{"formula": "B2 TaRu", "sg": "No. 221", "expt.": "a = 3.187 Å (diffraction); TaRu (L1_0, P4/mmm): density = 14.83 g/cm³", "xc": "PBEsol", "lattice constant a [Å]": 3.141, "density [g/cm³]": 15.12, "mean distance to the nearest neighbour [Å]": 2.720}
{"formula": "WMoS2Se2", "sg": "No. 8", "case": "+0.75% biaxial strain in the (100) plane", "xc": "LDA", "hole mass (harmonic mean over directions) [m_e]": 0.760}
{"formula": "rhombohedral potassium niobium oxide", "sg": "No. 160", "case": "+1.6% biaxial strain in the (0001) plane", "xc": "PET-OMAD-S (machine-learned potential)", "energy relative to the unstrained cell [meV/atom]": 5.412, "mean in-plane stress, positive in tension [GPa]": 4.053}
{"formula": "β-InSe", "sg": "P63/mmc", "case": "at 2 GPa", "expt.": "InSe (3-layer polytype, R3m): bulk modulus = 24 GPa (single crystal, single-crystal X-ray diffraction under pressure)", "xc": "PBE+D4", "bulk modulus [GPa]": 41}
{"formula": "pyrophanite (MnTiO3)", "sg": "R-3", "case": "on the lattice of ZnTiO3", "xc": "r²SCAN", "mean distance to the nearest neighbour [Å]": 1.912, "mean distance from the Mn site to its 6 nearest neighbours [Å]": 2.132}
{"formula": "hexagonal lanthanum(III) chloride", "xc": "r²SCAN", "remark": "doubtful", "hole mass (harmonic mean over directions) [m_e]": 1.695}
{"formula": "HfZr2SnO8", "sg": "No. 21", "xc": "MACE-MPA-0+D3(BJ) (machine-learned potential)", "remark": "without LO-TO splitting", "highest zone-center phonon frequency [cm⁻¹]": 721}
{"formula": "VNbO4", "sg": "No. 119", "xc": "PBE", "net magnetic moment [μB per atom]": 0.31}
{"formula": "Ca2H3PO6", "sg": "No. 189", "xc": "PBEsol", "mean electron effective mass [electron masses]": 0.50}
{"formula": "CSi3", "sg": "No. 115", "xc": "PET-OMat-S (machine-learned potential)", "volume [Å³ per atom]": 14.9}
{"formula": "HfZrNi2Si4", "sg": "No. 6", "xc": "PET-OMat-S (machine-learned potential)", "bulk modulus [GPa]": 140}
{"formula": "HfWNbN3", "sg": "No. 44", "case": "at 16 GPa", "xc": "RPBE", "density of states within about 0.2 eV of the Fermi level [states/eV per atom]": 0.372}
{"formula": "Zr3Si3N8", "sg": "No. 159", "xc": "MS2", "hole mass (harmonic mean over directions) [m_e]": 1.132}
{"formula": "BiSb3Te6", "case": "ultrathin sheet, +1% biaxial strain in its plane", "xc": "PBE", "mean electron effective mass [electron masses]": 0.09}
{"formula": "hexagonal close-packed ruthenium metal", "expt.": "volume = 13.55 Å³/atom (diffraction)", "xc": "r2SCAN+D3(BJ)", "volume [Å³ per atom]": 13.4}
{"formula": "InGa2P2As", "sg": "No. 119", "xc": "PBEsol", "lowest optical phonon at the zone centre (negative if imaginary) [cm⁻¹]": 70.04}
{"formula": "W2SSe3", "sg": "No. 187", "xc": "r2SCAN+D3(BJ)", "calculated band gap [eV]": 0.61}
{"formula": "SnBiSbTe4", "case": "sheet", "xc": "HSE06@PBE", "calculated band gap [eV]": 0.91}
{"formula": "Ag2CdSiSe4", "sg": "No. 82", "xc": "PBEsol", "mean electron effective mass [electron masses]": 0.08}
{"formula": "GeSi5N8", "sg": "Pm", "case": "+1.5% biaxial strain in the (001) plane, other dimensions held", "xc": "PBE", "mean distance to the nearest neighbour [Å]": 1.764, "shortest distance from N to its first shell of neighbours [Å]": 1.735, "longest distance from N to its first shell of neighbours [Å]": 1.865}
{"formula": "ZrTiSi2", "sg": "No. 11", "xc": "PBE", "density of states within about 0.2 eV of the Fermi level [states/eV per atom]": 0.288}
{"formula": "CdHg4SeTe4", "sg": "No. 166", "xc": "r²SCAN", "volume [Å³ per atom]": 27.3}
{"formula": "In6TeS5", "case": "sheet, -0.75% uniaxial strain along a shortest lattice vector", "xc": "PBE", "remark": "doubtful", "electron affinity [eV]": 4.35}
{"formula": "SrCaCd4Sb4", "sg": "No. 164", "case": "+1% biaxial strain in the (0001) plane", "xc": "r2SCAN+D3(BJ)", "remark": "doubtful: it includes the strain energy of another functional's geometry", "energy relative to the unstrained cell [meV/atom]": 0.604}
{"formula": "Pb6PAs3", "sg": "No. 166", "xc": "PBEsol", "elastic constant C44 [GPa]": 10.89}
{"formula": "Ta", "sg": "Fm-3m", "expt.": "Ta (P-421m): volume = 18.41 Å³/atom (diffraction)", "xc": "MS2", "volume [Å³ per atom]": 18.2}
{"formula": "titania(B)", "case": "-1.5% uniaxial strain along [010]", "expt.": "unstrained TiO2 (anatase, I41/amd): hole mass = 0.8 m_e (298 K)", "xc": "GFN1-xTB (tight binding)", "hole mass (harmonic mean over directions) [m_e]": 2.803, "energy relative to the unstrained cell [meV/atom]": 1.371, "uniaxial stress, positive in tension [GPa]": -2.768}
{"formula": "MgCdZnO3", "sg": "No. 156", "case": "-2% biaxial strain in the (11-20) plane", "xc": "PBEsol", "volume [Å³ per atom]": 10.5}
{"formula": "lead sulphide (PbS)", "case": "ultrathin sheet", "xc": "HSE06@PBE", "calculated smallest direct gap [eV]": 2.086}
{"formula": "GeSi7", "sg": "No. 12", "case": "+1.5% biaxial strain in the (010) plane, other dimensions held", "xc": "r²SCAN", "mean in-plane stress, positive in tension [GPa]": 3.350}
{"formula": "TlGaPAs", "sg": "Pmm2", "xc": "PBEsol+D3", "volume [Å³ per atom]": 24.4}
{"formula": "GaAlPAs", "sg": "No. 25", "case": "-2.4% uniaxial strain along [010]", "xc": "PBEsol", "remark": "without LO-TO splitting", "highest zone-center phonon frequency [cm⁻¹]": 431}